Calculated properties

Formula & Space group & Case & Theory & Remark & Result & experiment \\
\hline
Ba2SnGeSe4 & - & isolated sheet, cell parameters taken from Ba2SnGeS4 & vdW-DF-cx & - & computed E_g^dir 0.187 eV & - \\
CoPtCu & No. 156 & biaxially strained by +0.8% in the (0001) plane & PBE & - & near-Fermi-level density of states (DOS, window half-width ≈ 0.2 eV) 0.952 states/eV per atom; avg. Fermi velocity v_F 3.590 10⁵ m/s; spin polarisation near the Fermi level -63.25 %; largest local spin magnetic moment μ_spin 1.755 μB & - \\
ZrTa2NbN4 & No. 65 & pressurized to 4.5 GPa & r²SCAN & - & near-Fermi-level density of states (DOS, window half-width ≈ 0.2 eV) 0.365 states/eV per atom & - \\
TaNbC & Pm & - & PBEsol & - & near-Fermi-level density of states (DOS, window half-width ≈ 0.4 eV) 0.391 states/eV per atom & - \\
TaMo3S8 & No. 25 & - & GFN1-xTB (tight binding) & doubtful: it relaxed to a cell whose proportions differ from the given one's by over 8% & computed band gap E_g 0.00 eV & - \\
GaInN2 & No. 166 & biaxially strained by -2.4% in the (0001) plane & HSE06@PBE & - & computed E_g^dir 1.944 eV & In0.5Ga0.5N (alloy, wurtzite, P63mc): band gap = 1.75 eV (film, 295 K, optical absorption) \\
Nb3ZrCN3 & No. 6 & biaxially strained by -1.2% in the (001) plane & CHGNet 0.3.0 (machine-learned potential) & - & elastic strain energy 3.266 meV per atom; mean biaxial stress (tension positive) -3.833 GPa & - \\
Pt6GeSi2 & No. 174 & biaxially strained by +3% in the (0001) plane & rev-vdW-DF2 & - & near-Fermi-level density of states (DOS, window half-width ≈ 0.2 eV) 0.203 states/eV per atom; elastic strain energy 12.45 meV per atom; mean biaxial stress (tension positive) 4.238 GPa & - \\